Computed values

crystal & symmetry & system & functional & remark & result & lab value \\
\hline
MnO & I-4m2 & +1.5% biaxial strain in the (001) plane, other dimensions held & DFT-LDA & - & mean distance to the nearest neighbour 1.967 Å; shortest distance from O to its first shell of neighbours 1.967 Å; longest distance from O to its first shell of neighbours 1.967 Å & - \\
monoclinic HfS3 & P21/m & - & PET-OMat-S+D3(BJ) (machine-learned potential) & - & volume 20 Å³/atom & - \\
orthorhombic TaNbB2 & Amm2 & sheared by +1.5% between the [001] and [100] axes & PET-OMAD-S (machine-learned potential) & - & energy relative to the unstrained cell 1.359 meV/atom; shear stress 2.582 GPa & - \\
monoclinic InS & C2/m & ε_biax = +3% in the (010) plane, all other strains zero & PBE+D3(BJ) & without LO-TO splitting & highest zone-center phonon 270 cm-1 & unstrained InS (Pnnm): highest zone-centre phonon 317.6 cm⁻¹ (single crystal, 300 K, Raman scattering) \\
D023-ZrGa3 & I4/mmm & - & r2SCAN meta-GGA & - & formation energy -0.5 eV/atom & - \\
InAlO3 & R32 & - & DFT (PBE) & doubtful & hole mass (harmonic mean over directions) 1.869 m_e & - \\
monoclinic Ta2WC3 & C2/m & - & PET-OMAD-S (machine-learned potential) & - & volume 11 Å³/atom & - \\
rhombohedral RhCo & R-3m & uniaxial ε_[1-100] = +2%, ε⊥ = 0 & DFT (PBEsol) & - & calculated band gap 0.0 eV & - \\
cubic Zr4Co4BiSb3 & P-43m & - & RPBE & - & formation energy -0.6 eV/atom & - \\
rhombohedral InScZnO4 & R3m & ε_biax = -0.8% in the (11-20) plane & PET-OMat-S (machine-learned potential) & - & volume 13 Å³/atom & - \\
hexagonal InTe & P-6m2 & - & optB88-vdW & - & volume 38 Å³/atom & InTe (Fm-3m): volume 29.22 Å³/atom (diffraction) \\
rhombohedral RuNiSi4 & R-3m & - & DFT (PBE) & - & volume 14 Å³/atom & - \\
Hf3ZrNb2N6 & P3m1 & -3% biaxial strain in the (0001) plane & DFT (PBE) & - & strain normal to the (0001) plane 2.997 % & - \\
tetragonal InGaAl2N4 & I-4 & uniaxial strain ∥ [100]: -2.4% & r2SCAN+D3(BJ)-ATM & - & static dielectric constant 9 & - \\
hexagonal Cs6CuAgO2 & P-6m2 & ε_biax = -1.5% in the (0001) plane & TPSS & - & calculated band gap 1.6 eV & - \\
hexagonal Li2MnV3O8 & P63mc & sheared by +3% between the [1-100] and [0001] axes & MACE-MPA-0 (machine-learned potential) & - & energy relative to the unstrained cell 0.736 meV/atom; shear stress 0.728 GPa & - \\
2H-Si & - & - & DFT (PBE) & - & volume 20 Å³/atom & Si (Fd-3m): volume 20.02 Å³/atom (298 K, diffraction) \\
orthorhombic W3MoSe8 & Imm2 & uniaxial strain ∥ [001]: +1.5% & rVV10 & doubtful & electron effective mass 0.61 m_e & - \\
B3 TiN & - & - & SCAN & - & volume 12 Å³/atom & TiN (Fm-3m): volume 9.51 Å³/atom (diffraction) \\
orthorhombic BiTaO4 & Cmc21 & uniaxial strain ∥ [100]: -0.75% & SevenNet-l3i5+D3(BJ) (machine-learned potential) & - & energy relative to the unstrained cell 0.848 meV/atom; uniaxial stress, positive in tension -2.614 GPa & - \\
trigonal FeTe2 & P-3m1 & - & rev-vdW-DF2 & not the ground state & density 7.550 g/cm³; mean distance to the nearest neighbour 2.571 Å; lattice constant a 3.710 Å; lattice constant c 5.738 Å; mean distance from the Fe site to its 6 nearest neighbours 2.571 Å & FeTe2 (marcasite, Pnnm): density 8.07 g/cm³ (from X-ray cell) \\
orthorhombic Ag3Cu3Sn2 & Pmm2 & ε_biax = +1.5% in the (100) plane, all other strains zero & DFT (PBEsol) & - & density of states within about 0.2 eV of the Fermi level 0.281 states/eV per atom; mean in-plane stress, positive in tension 3.232 GPa & - \\
tetragonal Ni5Zn4Si & P4/mmm & - & PET-OMat-S (machine-learned potential) & - & lowest optical phonon at the zone centre (negative if imaginary) 67.85 cm⁻¹ & - \\
monoclinic Ti4V3N7 & C2/m & uniaxial strain ∥ [100]: -1% & DFT (PBEsol) & - & volume 9 Å³/atom & - \\
alpha-MgCl2 & R-3m & ε_biax = +2.4% in the (0001) plane & PBE+D2 & - & energy relative to the unstrained cell 6.372 meV/atom; mean in-plane stress, positive in tension 1.788 GPa & - \\
monoclinic LuSbP & C2 & - & vdW-DF-cx & - & density of states within about 0.4 eV of the Fermi level 0.241 states/eV per atom & - \\
K2CdSiSe4 & I-4 & +0.5% uniaxial strain along [110] & PET-OMAD-S (machine-learned potential) & - & lowest optical phonon at the zone centre (negative if imaginary) 27.49 cm⁻¹ & - \\
tetragonal VNbC2 & P4/mmm & - & DFT (PBE) & - & bulk modulus 296 GPa & - \\
Cs2SiF6 & Fm-3m & - & DFT (PBE) & without LO-TO splitting & highest zone-center phonon 683 cm-1 & highest zone-centre phonon 723 cm⁻¹ (powder, infrared absorption in Nujol mull) \\
GaBNP & P-6m2 & -1% biaxial strain in the (0001) plane & PBE+D3(BJ) & - & electron effective mass 0.21 m_e & - \\
hexagonal ScNi6AsP3 & P-6m2 & uniaxial strain ∥ [0001]: +1.2% & WC & - & density of states within about 0.4 eV of the Fermi level 0.538 states/eV per atom; energy relative to the unstrained cell 1.036 meV/atom; uniaxial stress, positive in tension 2.289 GPa & - \\
WO3 & Pm-3m & -1% biaxial strain in the (110) plane & GW (G₀W₀@LDA) & - & calculated band gap 1.2 eV & unstrained WO3 (P21/c): band gap 2.7 eV (indirect) \\